CaTaAs$_{2}$ (R$\bar{3}$m, no. 166), point defect La$_{Ca}$, 1-in-7 replacement by r²SCAN -> near-Fermi-level density of states (DOS, window half-width ≈ 0.4 eV) 0.432 states/eV per atom
NaIn2GaF6 (Fm-3m), neutral In-on-Ga antisite, 40-atom cell, from the pure elements by HSE06 (remark: doubtful: it includes the strain energy of another functional's geometry) -> formation energy 1.0 eV
LiSr$_{2}$RuO$_{6}$ (P2$_{1}$/c, no. 14), point defect Na$_{Sr}$, 1-in-8 replacement by r²SCAN -> near-Fermi-level density of states (DOS, window half-width ≈ 0.4 eV) 0.340 states/eV per atom, electron spin polarization in an energy window around E$_{F}$ 59.21 %, net spin magnetization integrated over the cell 2.946 μ_B, highest spin magnetic moment among all atomic sites 0.460 μ_B
Ba$_{2}$MgAu (R3m, no. 160), (11$\bar{2}$0)-oriented surface, 4.7 Å thick film by HISS (remark: doubtful) -> near-Fermi-level density of states (DOS, window half-width ≈ 0.2 eV) 0.773 states/eV per atom
NbSn$_{2}$ (I4/mcm, no. 140), (101)-oriented surface, 4.3 Å thick film by r²SCAN -> surface formation energy 0.9 J/m²
Cs$_{2}$TiBr$_{5}$I (I4mm, no. 107) by HSE06 -> enthalpy of formation -1.7 eV per atom
Pt3Ag2Cu2 (P-1) by HSE06 -> near-Fermi-level density of states (DOS, window half-width ≈ 0.4 eV) 0.404 states/eV per atom
HfTi$_{2}$TaN$_{4}$ (Pmm2, no. 25), neutral point defect V$_{Hf}$, supercell of 32 atoms by PBEsol -> near-Fermi-level density of states (DOS, window half-width ≈ 0.4 eV) 0.320 states/eV per atom
CaGe2O5 (Pbam), Na substituting for Ca, 1 in 4 by r²SCAN -> unit-cell edge length a 7.353 angstrom, unit cell dimension b 8.264 angstrom, c-axis lattice parameter 5.721 angstrom, doped-site bond distance d$_{avg}$, averaged over the 8 nearest neighbours 2.473 angstrom, volume change per atom 0.149 %
NbSn2S6 (C2/m), sheet, 2 layers by HSE06+D3(BJ) -> near-Fermi-level density of states (DOS, window half-width ≈ 0.2 eV) 0.171 states/eV per atom
ordered KCaAs$_{0.25}$P$_{0.75}$ (I4mm, no. 107) by MACE-MPA-0 (machine-learned potential) -> mean atomic volume 31 Å³/atom
ordered Ba$_{0.5}$Sr$_{0.5}$Ga$_{2}$O$_{4}$ (P$\bar{3}$1m, no. 162), neutral point defect Li$_{i}$, supercell of 42 atoms by HSE06 -> calculated largest E$_{g}$ near the Fermi energy 4.399 eV, calculated energy separation between the highest filled and lowest empty states 0.000 eV
GeS (P3m1, no. 156), two-dimensional structure, 2 ML by HSEsol -> calculated direct band gap 2.496 eV; vs measured: bulk GeS (Pnma): smallest direct gap 1.6 eV (single crystal, room-temperature absorption)
Cr$_{2}$Pd$_{9}$Zn (P4/mmm, no. 123), point defect Fe$_{Cr}$, 1-in-8 replacement by r²SCAN (remark: not the ground state; doubtful) -> net spin magnetization integrated over the cell 25.12 μ_B
Cu$_{3}$Nb$_{2}$O$_{8}$ (P$\bar{1}$, no. 2), point defect Ce$_{Nb}$, 1-in-4 replacement by PBEsol (remark: not the ground state; doubtful) -> electron spin polarization in an energy window around E$_{F}$ -4.81 %, net spin magnetization integrated over the cell 2.618 μ_B
VW (Fd$\bar{3}$m, no. 227), (110)-oriented surface, 8.7 Å thick film by HISS -> E$_{vac}$ − E$_{F}$ 5.1 eV
Ta4Pt (I4/m), (100) surface, 3.5 Å film by PBEsol -> calculated E$_{gap}$ 0.0 eV
BaHfAs$_{2}$ (R$\bar{3}$m, no. 166), (11$\bar{2}$0)-oriented surface, 10.0 Å thick film by PET-OMat-S (machine-learned potential) -> surface formation energy 0.7 J/m²
CsRb$_{2}$Au$_{3}$SbAs (R3m, no. 160) by r²SCAN+D3(BJ) -> calculated E$_{gap}$ 1.5 eV
Na$_{2}$HgSnSe$_{4}$ (I$\bar{4}$, no. 82), point defect Ga$_{Hg}$, 1-in-4 replacement by PBEsol+D3 (remark: doubtful: it includes the strain energy of another functional's geometry) -> ΔE$_{sub}$ -0.6 eV
Mn$_{3}$Rh$_{2}$Pt (P$\bar{3}$m1, no. 164), (10$\bar{1}$0)-oriented surface, 11.1 Å thick film by HSE06 (remark: doubtful: it includes the strain energy of another functional's geometry) -> surface formation energy 2.0 J/m²
In3Al2P2As3 (Imm2) by PBEsol -> mean atomic volume 25 Å³/atom
MgLi$_{2}$SiSe$_{4}$ (I$\bar{4}$2m, no. 121) by optB88-vdW -> compression modulus 38 GPa
CsHSe (P21/m), (110) surface, 10.8 Å film by r²SCAN+SOC (remark: doubtful: it includes the strain energy of another functional's geometry) -> surface formation energy 0.1 J/m²
Li$_{2}$Ba$_{2}$ZrS$_{5}$ (C2/m, no. 12), (010)-oriented surface, 6.0 Å thick film by r²SCAN -> surface formation energy 0.8 J/m²
CaBi$_{2}$O$_{4}$ (C2/m, no. 12), (001)-oriented surface, 6.1 Å thick film by PBEsol -> ionization potential 5.5 eV
ordered Hf$_{0.25}$Zr$_{0.75}$S$_{2}$ (Cm, no. 8) by r²SCAN+D3(BJ) -> harmonic average of the effective mass of holes over crystal directions 0.826 m0, energy of mixing ΔE$_{mix}$ (reference states: ZrS$_{2}$ and HfS$_{2}$, both in space group P63mc) 0.787 meV per atom
In5AlP6 (Pmm2), Mg substituting for In (site 2 of 3), 1 in 10 by r²SCAN -> ΔE$_{sub}$ 0.3 eV
SrLaTi$_{2}$O$_{6}$ (I$\bar{4}$2m, no. 121), neutral point defect V$_{Ti}$, supercell of 40 atoms by r²SCAN -> near-Fermi-level density of states (DOS, window half-width ≈ 0.4 eV) 0.000 states/eV per atom
Y$_{2}$Pt$_{3}$AuAl$_{4}$ (P$\bar{4}$m2, no. 115), neutral point defect V$_{Al}$ (site 1 of 3), 30-atom cell, μ$_{i}$ = μ$_{i}$(pure element) by vdW-DF2 (remark: doubtful: it includes the strain energy of another functional's geometry) -> formation energy 1.3 eV
Ta$_{4}$FeP (P4/mcc, no. 124), neutral point defect Fe$_{Ta}$, supercell of 24 atoms by vdW-DF2 -> near-Fermi-level density of states (DOS, window half-width ≈ 0.4 eV) 0.849 states/eV per atom, electron spin polarization in an energy window around E$_{F}$ -2.61 %, net spin magnetization integrated over the cell 0.973 μ_B, highest spin magnetic moment among all atomic sites 1.468 μ_B
Sr2MnTe2F2 (P-4m2), Cr substituting for Mn, 1 in 4 by PBEsol -> net spin magnetization integrated over the cell 1 μ_B, highest spin magnetic moment among all atomic sites 4.011 μ_B